Simulation summary

Q: What does r2SCAN+D4, averaged at 300 K give for ordered Hf<sub>0.5</sub>Zr<sub>0.5</sub>NI (space group Pmm2)?
A: The mean hole mass is 0.46 mₑ.

Task: estimate the r²SCAN result for Ga<sub>3</sub>Ta (space group I4/mmm) (species: O2).
Answer: energy given off on taking up O2 7.99 eV per molecule and mass that the first step takes up as O2 10.3 %

Task: estimate the r2SCAN with spin-orbit coupling result for SnGaCaH (space group P3m1).
Answer: inversion energy by r2SCAN (negative if inverted) 1.08 eV

Task: estimate the r2SCAN+rVV10 result for Sr<sub>2</sub>Sb<sub>2</sub>O<sub>2</sub>Se<sub>3</sub> (space group C2/m).
Answer: volume 23.4 Å³ per atom
As measured, Sr2Sb2O2Se3 (P21/c) has a volume of 24.05 Å³/atom (295 K, diffraction).

Q: What does at 0 K, LDA give for ordered MgSn<sub>0.5</sub>Ge<sub>0.5</sub>P<sub>2</sub> (space group I-4)?
A: The largest clamped Pockels coefficient r is 3.91 pm/V, the largest clamped n³r is 118.0 pm/V and the largest clamped n³r over the permittivity along the field is 9.79 pm/V.

Task: estimate the r²SCAN result for AcBiO₈Sb₂ (space group C2, no. 5).
Answer: density 7.84 g/cm³ and energy above competing phases 60 meV/atom

Task: estimate the r²SCAN result for Os<sub>2</sub>ThGe<sub>2</sub> (space group P4/nmm).
Answer: volume 18.4 Å³ per atom

Task: estimate the r2SCAN+rVV10 result for TaAgO<sub>3</sub> (space group Pm-3m).
Answer: energy of formation -2.25 eV per atom

Q: What does phonons alone in r2SCAN, at 300 K give for AlLa<sub>3</sub>Cl<sub>3</sub> (space group Pm-3m)?
A: The mean free path of electrons at 300 K in r2SCAN is 15.8 nm.

Task: estimate the r2SCAN+rVV10 result for W<sub>3</sub>NaSe<sub>9</sub> (space group P1).
Answer: spin polarisation of the current, negative for the minority spin 0.0 %, root-mean-square Fermi velocity 6.25 10⁵ m/s, lowest plasma frequency of any direction 0.24 eV, resistivity times mean free path 102.7 10⁻¹⁶ Ω m², resistivity times mean free path, along the best axis 35.4 10⁻¹⁶ Ω m² and highest plasma frequency 2.95 eV

Task: estimate the r2SCAN+rVV10 result for AuLiI<sub>2</sub> (space group F222).
Answer: energy of formation -0.67 eV per atom

Q: What does r²SCAN give for Zn<sub>4</sub>CsGeAs<sub>2</sub> (space group P4/mmm)?
A: The energy of formation is -0.29 eV per atom.

Task: estimate the r2SCAN+rVV10, for the best-conducting or the mean polarisation result for Pt<sub>2</sub>Mg<sub>3</sub>K (space group P6/mmm).
Answer: energy of the lowest plasmon for the best-conducting or the mean polarisation 7.54 eV

Q: What does r2SCAN+D4 give for CdCu<sub>3</sub>SeI<sub>3</sub> (space group P-3m1)?
A: The density-of-states mass of the electrons is 0.37 mₑ, the electrons' least distance to the next band, among the states near their edge is 0.34 eV, the electron mass in the lightest direction is 0.25 mₑ, the electron mass in the heaviest direction is 2.44 mₑ, the electrons' distance to the next band at their edge is 0.38 eV and the density-of-states mass of the holes is 4.18 mₑ.

Q: What does r²SCAN give for AlLa (space group Pm-3m)?
A: The energy of formation is -0.38 eV per atom.

Task: estimate the r2SCANh result for AlTi<sub>2</sub> (space group I4/mmm).
Answer: net moment 0.00 μB per atom

Q: What does r2SCAN+U give for Fe<sub>3</sub>O<sub>4</sub> (space group P4<sub>1</sub>)?
A: The density is 5.11 g/cm³ and the energy above competing phases is -33 meV/atom.
When Fe3O4 (cubic, Fd-3m) is measured, the density is 5.17 g/cm³ (298 K).

Q: What does r2SCAN+rVV10 give for monoclinic PbSeO<sub>4</sub>?
A: The energy of formation is -1.09 eV per atom.
Experiment gives it a formation enthalpy of -609.2 kJ/mol, or -1.052 eV/atom (298 K).

Task: estimate the r2SCAN+rVV10 result for ZrIBr (space group C2/m).
Answer: density 5.70 g/cm³, energy above competing phases -3 meV/atom and cohesive energy 4.25 eV/atom

Q: What does r²SCAN give for PtBaAs (space group P6<sub>3</sub>/mmc)?
A: The phonon-limited resistivity at 300 K along the best direction is 50.98 μΩ cm, the ratio of the highest to the lowest resistivity by direction is 18.20, the phonon-limited resistivity at 77 K by Ziman's formula in r2SCAN is 16.30 μΩ cm, the rise of the phonon-limited resistivity with temperature at 300 K in r2SCAN is 0.34 % per K, the Drude lifetime of the electrons at 300 K in r2SCAN is 3.3 fs and the plasma energy in r2SCAN is 4.43 eV.

Task: estimate the r²SCAN result for GaZnZr (space group Cmmm).
Answer: volume 17.4 Å³ per atom

Q: What does perturbation theory (r2SCAN) give for ScTlSe<sub>2</sub> (space group R-3m) (temperature: 600, bands: hse06, carriers: electrons, doping: 19)?
A: The electronic permittivity, as AMSET was given it is 9.0.

Q: What does r²SCAN give for GaCsO<sub>2</sub> (space group P-62c)?
A: The density is 4.39 g/cm³ and the cohesive energy is 4.29 eV/atom.

Task: estimate the r2SCAN+rVV10 result for rock-salt SnTe (space group Fm-3m).
Answer: energy of formation -0.28 eV per atom
As measured, it has a formation enthalpy of -61.1 kJ/mol (cubic).

Task: estimate the HSE result for InCs<sub>2</sub>SbCl<sub>6</sub> (space group Fm-3m).
Answer: calculated least direct gap 0.74 eV

Q: What does HSE give for KTa(BO3)2 (space group R-3)?
A: The electronic permittivity is 2.96, the lowest optical vibration at Γ is 104 cm⁻¹ and the highest vibration at Γ, with the longitudinal shift is 1456 cm⁻¹.

Q: What does Boltzmann equation in PET-MAD, on a structure that the potential relaxed and DFT didn't give for BiSrCs (space group P4/nmm) (temperature: 300)?
A: The mean lattice thermal conductivity at 300 K by the Boltzmann equation in a learned potential is 1.07 W/(m K), the lattice thermal conductivity in its best direction at 300 K by the Boltzmann equation in a learned potential is 1.27 W/(m K), the lattice thermal conductivity in its worst direction at 300 K by the Boltzmann equation in a learned potential is 0.68 W/(m K), the ratio of the best direction's lattice thermal conductivity to the worst's at 300 K by the Boltzmann equation in a learned potential is 1.87, the mean lattice thermal conductivity with one isotope of each element at 300 K by the Boltzmann equation in a learned potential is 1.08 W/(m K) and the mean width of the phonons, as a share of their frequency, at 300 K by the Boltzmann equation in a learned potential is 2.0 %.

Q: What does HSE give for TiGeO<sub>4</sub> (space group P2/c)?
A: The calculated band gap is 3.94 eV.

Task: estimate the r2SCAN+rVV10 result for NaLiIn2 (space group P4/mmm).
Answer: net moment 0.00 μB per atom

Task: estimate the DD-RSH-CAM with spin-orbit coupling result for NaHTe (space group R3m).
Answer: calculated excess of the least direct gap over the band gap by DD-RSH-CAM 0.59 eV

Q: What does Boltzmann equation in PET-MAD, on a structure that the potential relaxed and DFT didn't give for Pd<sub>2</sub>Li<sub>2</sub>O<sub>3</sub> (space group P4<sub>2</sub>/nmc) (temperature: 300)?
A: The share of the lattice thermal conductivity that is tunnelling between modes at 300 K by the Boltzmann equation in a learned potential is 6 %, the share of the heat-carrying phonons' scattering that is by four-phonon collisions at 300 K by the Boltzmann equation in a learned potential is 10 % and the free path beyond which half of the heat is carried at 300 K by the Boltzmann equation in a learned potential is 16.4 nm.

Q: What does r2SCAN+rVV10 give for BiPb<sub>2</sub>BrCl<sub>6</sub> (space group Immm)?
A: The density is 5.83 g/cm³, the energy above competing phases is 137 meV/atom and the cohesive energy is 2.99 eV/atom.